Computed values

CaScZnGa (F-43m); PET-OMat-S (machine-learned potential); shear modulus (Hill average): 31.36 GPa; Young's modulus (Hill average): 78.34 GPa; elastic constant C11: 75.27 GPa; elastic constant C12: 40.39 GPa; elastic constant C44: 46.44 GPa; Poisson's ratio (Hill average): 0.249
monoclinic Pb1 Sn1 Ta2 Ti4 (C2, monoclinic); SevenNet-0 (machine-learned potential); bulk modulus: 124 GPa
La2CuO4 (Cmce), Te substituting for Cu, 1 in 4; GGA-PBEsol; substitution energy: 2.31 eV
Hf2Zr2TaSe10 (P-3m1), neutral Ta-on-Zr antisite, 45-atom cell; r2SCAN+SOC; density of states within about 0.4 eV of the Fermi level: 0.276 states/eV per atom
tetragonal Al2 Pt1 Si1 Sr1 (I4mm, tetragonal), (100) slab, 12.6 Å thick; SCAN+rVV10 (remark: doubtful: it includes the strain energy of another functional's geometry); surface energy: 1.38 J/m²
Ag2 Fe1 La5, (010)-cut slab, thickness t ≈ 12 Å (ordered-cell indices), Y substitution at the outermost La sites; GGA-PBEsol; height between the outermost atoms: 10.45 Å
hexagonal Rh1 Ru3 (P-6m2, hexagonal), Ag on the Ru site (Ag_Ru) (site 3 of 5), 11.1% Ag doping; GGA-PBEsol; density of states within about 0.4 eV of the Fermi level: 0.940 states/eV per atom
monoclinic Al4 Pt3 (C2/m, monoclinic); r²SCAN; density of states within about 0.4 eV of the Fermi level: 0.286 states/eV per atom
HT-TiPtGe (Pnma, orthorhombic); GGA-PBEsol (remark: without LO-TO splitting); highest zone-center phonon frequency: 305 cm⁻¹
monoclinic Co2 Pt1 (C2/m, monoclinic), (100) slab, 7.7 Å thick; GGA-PBEsol; work function: 4.81 eV
tetragonal Be1 Mg1 P4 Si2 (I-4, tetragonal); GGA-PBEsol; elastic constant C44: 59.21 GPa; highest zone-centre vibration of the computed cell: 524.2 cm⁻¹; Poisson's ratio (Hill average): 0.274; longitudinal speed of sound in a polycrystal: 7.866 km/s; transverse speed of sound in a polycrystal: 4.388 km/s; elastic Debye temperature: 548.5 K
orthorhombic In2 Ti1 (Cmmm, orthorhombic), (100) slab, 8.5 Å thick; HSEsol+SOC; calculated band gap: 0.00 eV
CaZn (Cmcm), neutral Ca interstitial, 24-atom cell, Ca-rich; r²SCAN; formation energy: 1.84 eV
LaPdCuSn2 (P21/m), (010) surface, 13.4 Å film; HSE; work function: 4.08 eV
tetragonal Pd1 Ta1 (P4/nmm, tetragonal), As on the Pd site (As_Pd), 1 in every 16 substituted; HSE; substitution energy: 0.70 eV
triclinic As1 Ba2 Ge2 Se7 Sr2 (P1, triclinic), pair in the middle configuration; r²SCAN (remark: doubtful: the reference from which the result counts may be unsound); interaction energy of the pair (negative for attraction): -0.539 eV
rhombohedral As6 Mn4 S3 (R3m, rhombohedral), P on the As site (P_As) (site 2 of 4), 1 in every 12 substituted; GGA-PBEsol (remark: doubtful: the average over energy may be far from the value at the Fermi level itself, and can even change the other way); density of states within about 0.4 eV of the Fermi level: 0.273 states/eV per atom
monoclinic O8 P2 Sr1 Ti1 (C2/c, monoclinic), As on the P site (As_P), 1 in every 8 substituted; r²SCAN (remark: doubtful: the cell isn't fully relaxed); calculated widest gap near the Fermi level: 3.229 eV; calculated gap between filled and empty levels: 3.229 eV [measured: undoped O8 P2 Sr1 Ti1 (phase not stated): optical gap = 3.6 eV (UV absorption edge, UV-Vis absorption)]
tetragonal Ba1 Ge2 Mg1 Pt1 (I-4m2, tetragonal), (100) slab, 8.8 Å thick; HSE; work function: 3.25 eV
Sc2MnS4 (Fd-3m); GGA-PBEsol (remark: not the ground state); largest spin moment on one atom: 4.098 μB [measured: ordered moment = 5.27 μB (cubic spinel, single crystal, for Mn, 1.38 K, single-crystal neutron diffraction refinement)]
monoclinic O1 Pt1 S3 Ti1 (Cm, monoclinic); r²SCAN; density: 5.356 g/cm³; mean distance to the nearest neighbour: 2.125 Å; lattice constant a: 10.75 Å; lattice constant b: 7.857 Å; lattice constant c: 6.556 Å; β of the conventional cell: 127.3 °
tetragonal Fe4 Pt5 V1 (P4/mmm, tetragonal); SevenNet-l3i5 (machine-learned potential) (remark: without LO-TO splitting); highest zone-center phonon frequency: 288 cm⁻¹
orthorhombic ordered AlAs0.5Sb0.5 (Pmc21, orthorhombic); HSE; lattice constant a: 4.180 Å; lattice constant b: 7.237 Å; lattice constant c: 6.871 Å; density: 4.004 g/cm³; mean distance to the nearest neighbour: 2.517 Å; shortest distance between two atoms: 2.468 Å
VOF (P41212), (001) surface, 12.1 Å film; GGA-PBEsol; density of states within about 0.2 eV of the Fermi level: 0.534 states/eV per atom; spin polarisation near the Fermi level: 100 %; largest spin moment on one atom: 1.589 μB
tetragonal Cu4 Pd1 Sb3 Sr2 (P-4m2, tetragonal), neutral Pd-on-Cu antisite defect (Pd_Cu) (site 2 of 3), 30-atom simulation cell; r²SCAN; mean outward shift of the defect site's first shell of neighbours: 0.041 Å; largest shift of a host atom: 0.046 Å
orthorhombic B1 C1 Ru1 (Amm2, orthorhombic); DFT-LDA; density of states within about 0.4 eV of the Fermi level: 0.581 states/eV per atom
monoclinic rubidium ozonide (RbO3) (P21/c, monoclinic), (010) slab, 11.3 Å thick; GGA-PBEsol; electron affinity: 3.83 eV
monoclinic Ni5 Pd2 Pt2 (C2/m, monoclinic), (100) slab, 15.6 Å thick; GGA-PBEsol; mean distance to the nearest neighbour: 2.471 Å; distance between the film's outermost nuclei: 14.54 Å; shortest distance between two atoms: 2.344 Å
monoclinic Ge2 In1 O7 Sc1 (C2, monoclinic); r²SCAN; calculated widest gap near the Fermi level: 3.653 eV; calculated gap between filled and empty levels: 3.653 eV
tetragonal Ir3 Pt1 (P4/mmm, tetragonal), Ni on the Pt site (Ni_Pt), 1 in every 8 substituted; r²SCAN; substitution energy: 0.02 eV
orthorhombic zinc metasilicate (ZnSiO3) (Ibam, orthorhombic), Ga on the Si site (Ga_Si), 1 in every 8 substituted; r2SCANh; calculated widest gap near the Fermi level: 3.473 eV; calculated gap between filled and empty levels: 1.338 eV; net spin moment of the cell: 1 μB; largest spin moment on one atom: 0.447 μB
triclinic Fe4 Mn1 Ni1 (P-1, triclinic), neutral missing Fe atom (v_Fe) (next to 9 Fe, 1 Mn and 2 Ni), 36-atom simulation cell; r²SCAN; density of states within about 0.4 eV of the Fermi level: 1.015 states/eV per atom; spin polarisation near the Fermi level: 2.77 %; net spin moment of the cell: 28.99 μB; largest spin moment on one atom: 3.191 μB